Simulation summary

TiTeSe [P2_1/m]; r²SCAN, for the best-conducting or the mean polarisation; lowest plasmon energy (best-conducting or mean polarization) 6.35 eV
damiaoite (PtIn2); PBEsol; resistivity ρ at 300 K 5.7 μΩ·cm
Ga6S7 [P-3m1]; r2SCAN; magnetization M 0.00 μB/atom
Ni2Si5P7 [C2]; r2SCAN; magnetization M 0.00 μB/atom
Ba2Au [R-3m]; r²SCAN+rVV10; density ρ 5.39 g cm⁻³; cohesive energy (E_coh) 3.26 eV atom⁻¹
NaLi3S2 [Pmn2_1]; HSE06; calculated minimum direct band gap 4.77 eV
CuInSnTe4 [I-4]; HSE06; calculated minimum direct band gap 0.70 eV
Ac2RuZn [Amm2]; isotropic Eliashberg theory in r²SCAN; isotropic Eliashberg T_c (r2SCAN) 3.5 K
ScBeSi [P6_3/mmc]; phonons alone in r²SCAN, at 300 K; electron mean free path λ at 300 K (r2SCAN) 9.5 nm
CsBa4Nb3O12 [R-3m]; HSE06; calculated minimum direct band gap 5.99 eV
K3H [P-3m1]; PBEsol; phonon-limited electrical resistivity at 300 K in the lowest-resistivity direction 7.51 μΩ·cm; ρ_max/ρ_min over crystal directions 115.96; Ziman resistivity ρ_e-ph at T = 77 K 1.71 μΩ·cm; temperature coefficient of resistivity (TCR) due to electron-phonon scattering at 300 K 0.41 % per K; Drude relaxation time at 300 K 50.6 fs; ħω_p (PBEsol) 2.93 eV
Mg2RhSb [F-43m]; r2SCAN; density ρ 6.33 g cm⁻³; formation energy with respect to competing phases 277 meV/atom; D(E_F) 0.20 per eV per atom
SeOCl2 [Pmn2_1]; r2SCAN; heat of formation -0.54 eV atom⁻¹
Li2C6I [R3m]; r²SCAN+rVV10; optical transmission window width above the lowest-energy plasmon 1.34 eV; hyperbolic bandwidth 2.07 eV; metric chroma (C*) 79; color coordinate L* 74; colour coordinate a* 3; b* component in CIE L*a*b* color space 79
AgBeF3 [Cmc2_1]; r²SCAN+rVV10; heat of formation -2.56 eV atom⁻¹
Li2IrAl [F-43m]; r2SCAN; density ρ 7.38 g cm⁻³; formation energy with respect to competing phases 35 meV/atom; cohesive energy (E_coh) 3.96 eV atom⁻¹; D(E_F) 0.27 per eV per atom
AgAlCl4 [Pc]; at 0 K, r²SCAN+rVV10; maximum clamped Pockels coefficient r^S 2.73 pm/V; n³r^S in the optimum orientation 13.3 pm/V; maximum clamped n³r/ε (ε along the applied field) 2.86 pm/V
CsWO2(AsO4) [Fddd]; DD-r²SCANH with spin-orbit coupling; E_g^dir − E_g (DD-r2SCANH) 0.03 eV
BaTl3 [Pm-3m]; r2SCAN; heat of formation -0.30 eV atom⁻¹
LiBrO3·H2O [P1]; vdW-DF3-opt2; density ρ 2.83 g cm⁻³
Cs2SnGeBr6 [Cm]; HSE06; calculated E_g 0.90 eV [measured: Cs2SnGeBr6 (alloy, Pm-3m): band gap = 1.9 eV (diffuse reflectance)]
ZrNb [P4/mmm]; PBEsol, quasi-harmonic to first order; direction-averaged linear CTE at 300 K from PBEsol 5.4 ppm/°C; average α_L (PBEsol, 300–1000 K) 5.8 ppm/°C; average Grüneisen parameter at 300 K (PBEsol) 0.92
BeP2O6 [I-42m]; r²SCAN+rVV10; magnetization M 0.00 μB/atom
VBO4 [I-4]; r²SCAN+rVV10; calculated minimum direct band gap 3.34 eV